{"formula": "SiGeO4", "sg": "Cmmm", "case": "(010) surface, 6.2 Å film", "xc": "HSE06@PBE", "electron affinity χ [eV]": 5.28}
{"formula": "alpha-INTi", "sg": "Pmmn", "xc": "PBE+D3(BJ)", "unit-cell parameter a [angstrom]": 3.501, "b [angstrom]": 3.945, "lattice constant c [angstrom]": 8.875, "density [g/cm³]": 5.115, "average nearest-neighbor distance ⟨dNN⟩ [angstrom]": 2.271, "mean layer spacing [angstrom]": 8.875, "experiment": "a = 3.941, b = 3.515, c = 8.955 Å (on the paper's own axes)"}
{"formula": "rhombohedral GeSe", "sg": "R3m", "xc": "r2SCAN+rVV10", "computed minimum direct band gap [eV]": 0.490, "experiment": "GeSe (orthorhombic layered, Pnma): smallest direct gap = 1.21 eV (300 K, photoreflectance)"}
{"formula": "MoTe4W", "sg": "Cm", "xc": "PBE0@PBE", "computed minimum direct band gap [eV]": 2.034}
{"formula": "TiPtSi2", "sg": "Pm", "case": "neutral Pt vacancy (next to 2 Pt, 6 Si and 2 Ti), 32-atom cell", "xc": "PBEsol", "electronic DOS in a window of about ±0.4 eV centered on the Fermi energy [states/eV per atom]": 0.634}
{"formula": "Bi2GeTe4", "sg": "R3m", "xc": "PBE", "hole effective mass mh* harmonically averaged over directions [m_e]": 0.300}
{"formula": "Sn2SiGeO8", "sg": "Pm", "xc": "r2SCAN", "remark": "doubtful: it includes the strain energy of another functional's geometry", "formation energy per atom [eV per atom]": -2.04}
{"formula": "(110) α-AlHO2 surface", "case": "6.9 Å thick layer", "xc": "r2SCAN+rVV10", "remark": "doubtful: it includes the strain energy of another functional's geometry", "surface energy [J/m^2]": 2.62, "experiment": "AlHO2 (boehmite, Cmcm): mean surface energy = 0.5 J/m²"}
{"formula": "GeS", "case": "neutral antisite S on the Ge sublattice in a sheet, periodic cell with 32 atoms", "xc": "PBE", "vertical height h between the lowest and highest atoms [angstrom]": 3.205, "average outward displacement of the defect's nearest neighbors [angstrom]": 0.185, "maximum host-atom displacement [angstrom]": 0.580}
{"formula": "(110) NbP surface", "sg": "I4_1md", "case": "7.0 Å thick layer", "xc": "r2SCAN", "surface energy [J/m^2]": 2.27}
{"formula": "(010) PSbW surface", "sg": "Cmc2_1", "case": "6.0 Å thick layer", "xc": "LDA", "VBM depth below vacuum [eV]": 4.87}
{"formula": "IrNi3Ge2Si2", "sg": "Pm", "xc": "MACE-MPA-0 (machine-learned potential)", "G_Hill [GPa]": 69.68, "E_VRH [GPa]": 181.5, "VRH Poisson's ratio": 0.302}
{"formula": "OZn", "case": "(10-10) surface slab, about 11 Å thick, with magnesium in place of the outermost zinc", "xc": "PBE", "VBM depth below vacuum [eV]": 5.13}
{"formula": "HfO8Ti3", "sg": "C222", "xc": "PBEsol", "unit-cell parameter a [angstrom]": 5.396, "b [angstrom]": 9.851, "lattice constant c [angstrom]": 5.403}
{"formula": "(110) zincblende MgSe surface", "case": "12.6 Å thick layer", "xc": "PBEsol", "electron affinity χ [eV]": 3.61}
{"formula": "CdCl4Zn", "case": "two-dimensional crystal", "xc": "PBE", "electron affinity χ [eV]": 3.91}
{"formula": "S2SnZn", "sg": "R3m", "case": "two-dimensional crystal, 4L", "xc": "rev-vdW-DF2", "remark": "doubtful", "VBM depth below vacuum [eV]": 4.80}
{"formula": "antifluorite Mg2Sn", "sg": "Fm-3m", "case": "(111) surface, 15.6 Å film", "xc": "PBEsol+D3(BJ)", "electron affinity χ [eV]": 3.19}
{"formula": "Al2B3InN6", "sg": "P31m", "xc": "LDA", "remark": "doubtful: the cell and its end members may not have kept one structure", "enthalpy of mixing ΔH_mix from the P3m1 end members AlBN2 and InBN2 [meV per atom]": 9.509}
{"formula": "Ge3I8Sn", "sg": "R-3m", "case": "two-dimensional crystal, 2L", "xc": "PBE0@PBE", "VBM depth below vacuum [eV]": 6.49}
{"formula": "hexagonal Laves phase Al2Hf", "case": "neutral interstitial B atom, in the aluminum-rich limit, using a cell of 36 atoms", "xc": "r2SCAN", "formation energy E_f [eV]": 2.40}
{"formula": "CGe3", "sg": "Cm", "case": "Al at the Ge position (site 7 of 9), with 5.56% aluminum", "xc": "PBE", "computed gap between the highest occupied and lowest unoccupied levels [eV]": 0.000}
{"formula": "Al3GaIn2P6", "sg": "Cm", "case": "neutral vacancy on the Al sublattice (site 2 of 2), periodic cell with 36 atoms", "xc": "r2SCAN", "remark": "doubtful: the moment doesn't fit the electron count, so bands are partly filled on this k-mesh", "total spin moment per cell [μ_B]": 1.556, "maximum site-projected spin moment [μ_B]": 0.259}
{"formula": "α-Cl3Ti", "sg": "R-3", "xc": "optB86b-vdW", "electronic DOS in a window of about ±0.2 eV centered on the Fermi energy [states/eV per atom]": 0.672, "spin polarization near the Fermi level [%]": 99.90, "maximum site-projected spin moment [μ_B]": 0.833}